Computed values

Crystal, Symmetry, System, Method, Result, measured
MoNiP, P6̄2m, -, DFT-PBEsol, lattice constant a 5.793 Å; lattice constant c 3.708 Å, "a = 5.858, c = 3.668 Å (Fe2P type, 298 K, powder X-ray diffraction)"
W2SSe3, P3m1, -, PBE+D3(BJ), lattice constant a 3.246 Å; lattice constant c 12.62 Å, -
WAsBr, P63mc, -, r²SCAN+D3(BJ), lattice constant a 3.280 Å; lattice constant c 13.40 Å; density 9.009 g/cm³; mean distance to the nearest neighbour 2.566 Å; mean spacing of the layers 6.700 Å, -
GeS, -, sheet, DFT-PBE, lattice constant a 3.632 Å; lattice constant b 5.808 Å; mean distance to the nearest neighbour 2.425 Å; height between the outermost atoms 2.573 Å; mean distance from S to its 3 nearest neighbours 2.447 Å, -
SnGeO₄, Cmmm, "N(O) (next to 1 Ge and 2 Sn), on 1 of 16 sublattice sites", DFT-PBE, lattice constant a 6.546 Å; lattice constant b 6.665 Å; lattice constant c 3.097 Å; mean distance from the doped site to its 3 nearest neighbours 2.033 Å; change in volume per atom 0.919 %, -
C, -, "F substituting for C in a sheet, 1 in 32", DFT-PBEsol, lattice constant a 2.422 Å; height between the outermost atoms 1.991 Å; mean distance from the doped site to its 3 nearest neighbours 2.019 Å; change in area per atom -2.197 %, -
Ca₄Te₃Se, Pm3̄m, "Sb(Se), on 1 of 4 sublattice sites", DFT-PBEsol, lattice constant a 6.229 Å; mean distance from the doped site to its 6 nearest neighbours 3.222 Å; change in volume per atom 1.110 %, -
BaSrAl₂As₂, Pm, -, DFT-PBEsol, lattice constant a 5.355 Å; lattice constant b 4.199 Å; lattice constant c 7.204 Å, -
manganese aluminium boride MAB phase, -, "Cu(Mn), on 1 of 10 sublattice sites", DFT-PBEsol, lattice constant a 2.887 Å; lattice constant b 11.03 Å; lattice constant c 2.803 Å; mean distance from the doped site to its 6 nearest neighbours 2.198 Å; change in volume per atom 1.162 %, -
bismuth oxytelluride, I4/mmm, -, DFT-r2SCAN, lattice constant a 3.992 Å; lattice constant c 12.79 Å; density 9.408 g/cm³; mean distance to the nearest neighbour 2.564 Å; shortest distance between two atoms 2.345 Å, "a = 3.98, c = 12.7 Å (tetragonal layered)"
Fe2AlO4 spinel, Fd-3m, -, DFT-PBEsol, lattice constant a 8.247 Å; density 4.799 g/cm³; mean distance to the nearest neighbour 1.866 Å; mean distance from Al to its 4 nearest neighbours 1.788 Å, a = 8.31 Å (powder XRD)
jacutingaite (Pt₂HgSe₃), -, "Ga(Pt) (4-fold site), on 1 of 12 sublattice sites", DFT-r2SCAN, lattice constant a 7.440 Å; lattice constant c 5.433 Å; mean distance from the doped site to its 4 nearest neighbours 2.537 Å; change in volume per atom 0.809 %, -